First-principles data

Task: estimate the PET-OMAD-S (machine-learned potential) result for TiTaGe (space group P4/nmm, no. 129).
Answer: maximum zone-centre phonon frequency ω_max of the modelled cell 262.1 cm⁻¹

Task: estimate the PBEsol result for YRu2B2 (space group I4/mmm, no. 139) (remark: without LO-TO splitting).
Answer: highest phonon wavenumber at q = 0 (without LO–TO splitting) 586 cm⁻¹

Q: What does r2SCAN give for HfAgNiAl (space group P63mc, no. 186)?
A: The mass density is 9.559 g/cm³, the mean NN distance is 2.599 Å, the unit-cell parameter a is 4.241 Å, the lattice parameter c is 8.296 Å and the mean distance between the silver site and the 11 closest atoms is 2.762 Å.

Q: What does HSE06 give for ordered AlP0.5Sb0.5 (space group R3m, no. 160) ((10-10) plane strained biaxially by -4.5%)?
A: The calculated Eg is 0.5 eV.

Q: What does vdW-DF-C09 give for Co2Pt2Al (space group C2/m, no. 12)?
A: The magnetic moment is 0.6 μ_B/atom.

Task: estimate the rev-vdW-DF2 result for iron(IV) chloride (FeCl4) (space group Cmmm, no. 65).
Answer: magnetic moment 0.0 μ_B/atom

Task: estimate the PBEsol result for Cs2H2FCl3 (space group Fmm2, no. 42) (uniaxial strain ∥ [100]: +1.2%).
Answer: calculated minimum direct band gap 4.895 eV

Task: estimate the r2SCAN result for Y3PS2 (space group Immm, no. 71) (remark: without LO-TO splitting).
Answer: highest phonon wavenumber at q = 0 (without LO–TO splitting) 322 cm⁻¹

Task: estimate the PBEsol result for AgZnGaAl2 (space group I4mm, no. 107) (remark: without LO-TO splitting).
Answer: highest phonon wavenumber at q = 0 (without LO–TO splitting) 320 cm⁻¹

Task: estimate the PET-OMat-S (machine-learned potential) result for VAu2 (space group Immm) (remark: not the ground state; doubtful: it relaxed to a cell whose proportions differ from the given one's by over 8%).
Answer: G_VRH 38.50 GPa, Young's modulus (Voigt–Reuss–Hill average) 104.9 GPa, VRH Poisson's ratio 0.362, aggregate compressional wave velocity VP 3.478 km/s, polycrystalline transverse sound velocity 1.619 km/s and θD from the mean sound velocity 212.1 K

Q: What does r2SCAN give for NaCaLaH6 (space group P3, no. 143)?
A: The ΔHf is -0.6 eV/atom.

Task: estimate the BLYP result for InGa2P3 (space group C2/m, no. 12).
Answer: calculated minimum direct band gap 0.866 eV

Q: What does LDA give for Na2LaBiTe4 (space group P2/m, no. 10)?
A: The calculated Eg is 1.2 eV.

Task: estimate the PBEsol result for thortveitite (scandium pyrosilicate) ((001) plane strained biaxially by -2.4%).
Answer: total energy per atom referenced to zero strain 10.02 meV atom⁻¹ and average in-plane stress (tensile positive) -5.937 GPa

Task: estimate the TASK result for CsMgAgTe2 (space group I-4m2, no. 119).
Answer: conduction-band effective mass 0.27 m_0

Q: What does AM05 give for Ru5IrNi3 (space group P31m)?
A: The ΔHf is 0.1 eV/atom.

Task: estimate the LDA result for KInO2 (space group P63/mmc, no. 194).
Answer: G_VRH 54.86 GPa, Young's modulus (Voigt–Reuss–Hill average) 140.7 GPa, elastic stiffness c11 204.3 GPa, elastic stiffness c12 82.38 GPa and elastic stiffness c13 54.90 GPa

Task: estimate the PBEsol result for Mg6Cu2Pd (space group P-3m1, no. 164).
Answer: min. optical phonon freq. at Γ (imag. as negative) 47.85 cm⁻¹, phonon-limited basal-plane resistivity at 300 K 5.873 micro-ohm cm, c-axis ρe-ph at 300 K 7.396 micro-ohm cm, electron-phonon coupling strength λ 0.280 and electron mean free path λ (300 K) 17.04 nm

Task: estimate the PET-OMAD-S (machine-learned potential) result for silicon(IV) oxide (SiO2) (space group C2221, no. 20).
Answer: average volume per atom 15 Å³/atom
Experiment gives it a volume of 15.08 Å³/atom (diffraction).

Task: estimate the PET-OMAD-S (machine-learned potential) result for RbSrBiBr6 (space group P312).
Answer: ΔHf -1.6 eV/atom

Q: What does MS2 give for MgTaPt2 (space group Pmm2, no. 25) (remark: doubtful: it includes the strain energy of another functional's geometry)?
A: The ΔHf is -0.7 eV/atom.

Task: estimate the AM05+U result for Cs2NiF5 (space group P4/mmm, no. 123).
Answer: magnetic moment 0.0 μ_B/atom

Task: estimate the HSE06 result for RuCo2NiSi8 (space group P4/mmm) (remark: doubtful: it includes the strain energy of another functional's geometry).
Answer: ΔHf -0.4 eV/atom

Q: What does MS-B86bl give for YTaN2O (space group Pmc21, no. 26) (remark: doubtful: it includes the strain energy of another functional's geometry)?
A: The ΔHf is -1.8 eV/atom.

Q: What does PET-MAD-S 1.6 (machine-learned potential) give for HfSc3Ga4Sb4 (space group I4mm, no. 107) (at the lattice parameters of HfTi3Ga4Sb4)?
A: The min. optical phonon freq. at Γ (imag. as negative) is 59.43 cm⁻¹.

Task: estimate the PET-OMat-S (machine-learned potential) result for Zn2GaNO2 (space group Cmc21, no. 36).
Answer: average volume per atom 12 Å³/atom

Task: estimate the r2SCAN result for ZrNi6Al (space group P4/mmm, no. 123) (4 GPa).
Answer: DOS near EF (about ±0.2 eV) 0.692 states/eV per atom

Q: What does r2SCAN give for V2TiO5 (space group Cmcm, no. 63)?
A: The largest atomic spin magnetic moment is 1.580 μB.

Task: estimate the r²SCAN+D3(BJ) result for FrRbK2OI2 (space group I4mm, no. 107).
Answer: calculated Eg 1.7 eV

Task: estimate the EAM (force field) result for Ti2W7 (space group P-3m1).
Answer: elastic stiffness c44 114.8 GPa, VRH Poisson's ratio 0.278, aggregate compressional wave velocity VP 5.071 km/s, polycrystalline transverse sound velocity 2.813 km/s and θD from the mean sound velocity 368.0 K

Q: What does LDA give for Ag2ScSn (space group P4/mmm, no. 123)?
A: The min. optical phonon freq. at Γ (imag. as negative) is 85.21 cm⁻¹.

Q: What does PBEsol give for Cu2NiSn (space group P4/mmm, no. 123)?
A: The min. optical phonon freq. at Γ (imag. as negative) is 123.9 cm⁻¹, the phonon-limited basal-plane resistivity at 300 K is 7.971 micro-ohm cm, the c-axis ρe-ph at 300 K is 10.65 micro-ohm cm, the electron-phonon coupling strength λ is 0.316 and the electron mean free path λ (300 K) is 9.485 nm.